Sr2MgH6 (P-3m1)
functional: LMBJ
electron effective mass: 0.50 m_e

BaCuGe2 (Cmcm)
functional: v2-sregTM
density of states within about 0.4 eV of the Fermi level: 0.448 states/eV per atom

Pt2Al3 (P-3m1)
functional: DFT-PBEsol
density of states within about 0.4 eV of the Fermi level: 0.184 states/eV per atom

NbAl (I41/amd)
functional: GAM
remark: doubtful: it includes the strain energy of another functional's geometry
formation energy: -0.3 eV/atom

lutetium oxybromide, ultrathin sheet, bilayer, parallel stacking, Br over O
functional: mBEEF
ionization potential: 7.8 eV

V2Fe (I4/mmm)
functional: DFT-PBEsol
magnetic moment: 0.1 μB/atom

Rb2InGaAs2H2 (P3m1), SL with (m, n) = (1, 1)
functional: DFT-PBEsol
electron effective mass: 0.06 m_e

NbAs (I41md)
functional: PBEsol+DMFT
largest lasting moment of a d shell in the paramagnet: 0.080 μB
largest instantaneous moment of a d shell: 1.731 μB
mass enhancement of the quasiparticles: 1.089

ordered Ba0.5Sr0.5O (P-6m2), SL with (m, n) = (3, 3)
functional: LMBJ
theoretical band gap: 4.0 eV

Mg2LiY (P4/mmm), SL with (m, n) = (1, 1)
functional: DFT-r2SCAN
volume: 24 Å³/atom

Cs3RbSn4Sb4 (Cm)
functional: DFT-PBEsol
electron effective mass: 0.33 m_e

HfCu (P4/nmm)
functional: DFT-r2SCAN
formation energy: -0.2 eV/atom

delta′-niobium nitride
functional: DFT-HSE06
volume: 10 Å³/atom
observed: volume = 10.55 Å³/atom (diffraction)

Pt5In (Cmmm)
functional: DFT-r2SCAN
volume: 16 Å³/atom

HfZrTiN (Cm), SL with (m, n) = (2, 2)
functional: BEEF-vdW
volume: 17 Å³/atom

HfZrNi2Si2Ge2 (Pm), 2 + 2 superlattice
functional: HSE12
density of states within about 0.4 eV of the Fermi level: 0.386 states/eV per atom